* Y$_{2}$SbO$_{5}$ in P$\bar{1}$, no. 2: r2SCAN+rVV10 volume 13.8 Å³ per atom
* LaP$_{2}$O$_{6}$F in P$\bar{1}$, no. 2: r2SCAN+rVV10 volume 13.2 Å³ per atom
* CuMoO2 in R-3m: r2SCANh volume 10.6 Å³ per atom
* SbSe$_{3}$ in P$\bar{1}$, no. 2: r2SCAN volume 30.6 Å³ per atom
* Sc$_{5}$Co$_{2}$Pd$_{4}$Sn$_{2}$Sb$_{3}$ in I$\bar{4}$m2, no. 119: r2SCAN volume 19.8 Å³ per atom
* HgBeO$_{2}$ in P4$_{1}$2$_{1}$2, no. 92: r2SCAN+rVV10 volume 10.9 Å³ per atom
* Sn3Ge in Pmma: r2SCAN volume 32.1 Å³ per atom
* Ru$_{2}$InSb$_{5}$ in P2$_{1}$, no. 4: r2SCAN+rVV10 volume 24.5 Å³ per atom
* Pt$_{2}$TiSiS$_{6}$ in Cmc2$_{1}$, no. 36: r2SCAN+rVV10 volume 18.7 Å³ per atom
* Sr$_{2}$Ru$_{2}$O$_{7}$ in Fd$\bar{3}$m, no. 227: r2SCAN volume 12.9 Å³ per atom
* In$_{2}$HfGeTe$_{6}$ in P2$_{1}$/m, no. 11: r2SCAN+rVV10 volume 31.3 Å³ per atom
* ZrPt$_{3}$ in R$\bar{3}$m, no. 166: r2SCAN volume 16.3 Å³ per atom; vs measured: ZrPt3 (Pm-3m): volume 15.88 Å³/atom (diffraction)
* AgInS2 in Pna21: r2SCAN volume 24.6 Å³ per atom; vs measured: volume 24.22 Å³/atom (diffraction)
* Hf$_{2}$Zr$_{2}$Mo$_{3}$Mn$_{5}$ in P$\bar{6}$m2, no. 187: r2SCAN volume 17.0 Å³ per atom
* Cu$_{2}$PdGeO$_{5}$ in P2$_{1}$, no. 4: r2SCAN volume 10.6 Å³ per atom
* CaNi$_{2}$O$_{3}$(O$_{2}$) in Pmmn, no. 59: HSE06 volume 12.8 Å³ per atom